Computed values

Task: estimate the LDA+U result for trigonal AlZnCuO3 in P3m1.
Answer: computed bandgap energy 0.67 eV

Q: What does LDA give for orthorhombic BiSn2Au4Sb in Fmmm?
A: The computed bandgap energy is 0.00 eV.

Task: estimate the HSE06+D3 result for Al2SeSCl2 in Pm (+2.4% uniaxial strain along [010]).
Answer: computed bandgap energy 4.54 eV

Q: What does TASK give for Ba2Ag2ZnO2S2 in I4/mmm?
A: The computed bandgap energy is 1.63 eV.

Q: What does mBEEF give for monoclinic C6Br3F3 in C2/c?
A: The computed bandgap energy is 3.46 eV.

Q: What does HSE06 give for monoclinic Mg2BaSi2O7 in C2/c (under uniaxial strain of -1% in the [100] direction)?
A: The computed bandgap energy is 6.51 eV.

Task: estimate the SG4 result for tetragonal Mo4Ta3Hf in P4/mmm.
Answer: computed bandgap energy 0.00 eV

Task: estimate the GW (G0W0 from r2SCAN) result for vacancy-ordered double perovskite PtCs2Cl6 (+1.6% [110] uniaxial strain, lateral dimensions fixed).
Answer: computed bandgap energy 4.59 eV
Experiment gives unstrained PtCs2Cl6 (Fm-3m) an optical gap of 2.16 eV (powder).

Q: What does HSE06 give for trigonal TiNb2Ba3O9 in P-3m1 (pressure: 20 GPa)?
A: The computed bandgap energy is 0.00 eV.

Q: What does HSE06+D3(BJ) give for monoclinic AsFCl2 in Cm (remark: doubtful: it relaxed to a cell whose proportions differ from the given one's by over 8%)?
A: The computed bandgap energy is 5.05 eV.

Task: estimate the MGGAC result for trigonal VWSTe3 in P3m1 (spin polarisation off).
Answer: computed bandgap energy 0.00 eV

Q: What does GW (G0W0 from PBE) give for B1 RbH?
A: The computed bandgap energy is 5.12 eV.
Measurements on it find a band gap of 4.91 eV (powder, optical transmission).

Task: estimate the MS-B86bl result for trigonal OsBaGeO6 in P312 (remark: doubtful: the gap is so narrow that the bands may be crossed or inverted).
Answer: computed bandgap energy 0.13 eV

Q: What does r2SCAN give for tetrataenite (FeNi) ([001]–[100] shear strain: +1.12%)?
A: The computed bandgap energy is 0.00 eV.

Q: What does HSE06 give for tetragonal Ag3Ni4 in I4/mmm?
A: The computed bandgap energy is 0.00 eV.

Q: What does HISS give for orthorhombic Au8TaZr3 in Immm (with the lattice vectors of TaNb3Au8)?
A: The computed bandgap energy is 0.00 eV.

Task: estimate the AM05 result for monoclinic SnY4Te4 in C2/m (-1.5% (100) biaxial strain).
Answer: computed bandgap energy 0.00 eV

Task: estimate the HSE06 result for orthorhombic HgCuAgGeSe4 in Ama2 (under uniaxial strain of +1.2% in the [100] direction).
Answer: computed bandgap energy 0.00 eV

Task: estimate the GW (G0W0 from r2SCAN) result for SnGaBO4 in Pnma.
Answer: computed bandgap energy 4.53 eV

Q: What does r2SCAN+SOC give for triclinic GaAl2Zn3Au3Zr3 in P-1?
A: The computed bandgap energy is 0.00 eV.

Task: estimate the HSE06 result for tetragonal Cs2GeCl5Br in I4mm.
Answer: computed bandgap energy 3.28 eV

Q: What does HSE06 give for hexagonal In3AuPt2Gd3 in P-62m?
A: The computed bandgap energy is 0.00 eV.

Q: What does HSE06 give for YTaGe in I4/mmm?
A: The computed bandgap energy is 0.00 eV.

Task: estimate the LDA result for ε-Fe3Ge (ferromagnetic alignment).
Answer: computed bandgap energy 0.00 eV